{"compound": "CsRbCaFeH₆", "space_group": "P3m1, #156", "method": "r2SCAN meta-GGA", "remark": "doubtful", "hole mass (harmonic mean over directions) [m_e]": 7.210}
{"compound": "Co₆LiZnGa₄", "space_group": "I4/mmm, #139", "system": "under biaxial strain of -0.5% in the (100) plane", "method": "SG4", "density of states within about 0.4 eV of the Fermi level [states/eV per atom]": 0.884}
{"compound": "Ca₂ZnO₃", "space_group": "Immm, #71", "method": "HSE06 hybrid DFT", "volume [Å³/atom]": 12.4}
{"compound": "V₄Fe₇RhSi₄", "space_group": "P4̄3m, #215", "method": "MACE-MPA-0 (machine-learned potential)", "shear modulus (Hill average) [GPa]": 104.4, "Young's modulus (Hill average) [GPa]": 280.4, "elastic constant C11 [GPa]": 402.0, "elastic constant C12 [GPa]": 246.0, "elastic constant C44 [GPa]": 126.9, "Poisson's ratio (Hill average)": 0.343}
{"compound": "L10 CoPt", "system": "under biaxial strain of +1.5% in the (001) plane", "method": "OFR2", "density of states within about 0.2 eV of the Fermi level [states/eV per atom]": 0.978, "mean Fermi velocity [10⁵ m/s]": 3.958, "spin polarisation near the Fermi level [%]": -60.02, "largest spin moment on one atom [μB]": 1.956, "energy relative to the unstrained cell [meV/atom]": 6.635, "mean in-plane stress, positive in tension [GPa]": 5.432, "observed": "CoPt (P4/mmm): ordered moment = 1.7 μB (for Co, on a powder)"}
{"compound": "ordered YAs₀.₇₅P₀.₂₅", "space_group": "Pm3̄m, #221", "method": "PET-OMat-S (machine-learned potential)", "energy of formation [eV/atom]": -1.58}
{"compound": "ordered Mg₀.₈₇₅Zn₀.₁₂₅", "space_group": "P6̄m2, #187", "method": "DFT-LDA", "remark": "doubtful", "density of states within about 0.2 eV of the Fermi level [states/eV per atom]": 0.296}
{"compound": "ordered LaPd₂Ga₀.₅Al₁.₅", "space_group": "P4̄m2, #115", "system": "-3.6% [001] uniaxial strain", "method": "MS-PBEl", "volume [Å³/atom]": 19.5}
{"compound": "Pb7S5Se2", "space_group": "C2/m", "system": "+1.5% biaxial strain in the (001) plane", "method": "DFT (PBEsol)", "energy relative to the unstrained cell [meV/atom]": 3.458, "mean in-plane stress, positive in tension [GPa]": 1.374}
{"compound": "PbGe₂F₆", "space_group": "C2/m, #12", "method": "vdW-DF-cx", "hole mass (harmonic mean over directions) [m_e]": 1.345}
{"compound": "ordered ZrSe₂.₅S₀.₅", "space_group": "Pm, #6", "method": "GFN1-xTB (tight binding)", "remark": "doubtful: the gap is so narrow that the bands may be inverted", "hole mass (harmonic mean over directions) [m_e]": 1.147}
{"compound": "CoSb3Se3S5", "space_group": "Cm", "method": "HSE06 hybrid DFT", "remark": "doubtful: it includes the strain energy of another functional's geometry", "energy of formation [eV/atom]": -0.14}
{"compound": "hexagonal Al₄SiC₄", "system": "(0001) biaxial strain, ε_∥ = -3%, ε_⊥ = 0", "method": "DFT (PBEsol)", "hole mass (harmonic mean over directions) [m_e]": 1.051, "energy relative to the unstrained cell [meV/atom]": 34.79, "mean in-plane stress, positive in tension [GPa]": -16.92}
{"compound": "MgCd₃Zn₂Se₆", "space_group": "Cm, #8", "system": "under biaxial strain of -0.5% in the (001) plane", "method": "DFT (PBEsol)", "mean electron mass [m_e]": 0.09}
{"compound": "SnSi₈C", "space_group": "R3m, #160", "system": "at a pressure of 3 GPa", "method": "DFT-LDA", "remark": "doubtful", "density of states within about 0.2 eV of the Fermi level [states/eV per atom]": 0.140}
{"compound": "ordered Mg₀.₅Zn₀.₅Se", "space_group": "I4̄2d, #122", "method": "r2SCAN meta-GGA", "energy of formation [eV/atom]": -1.15}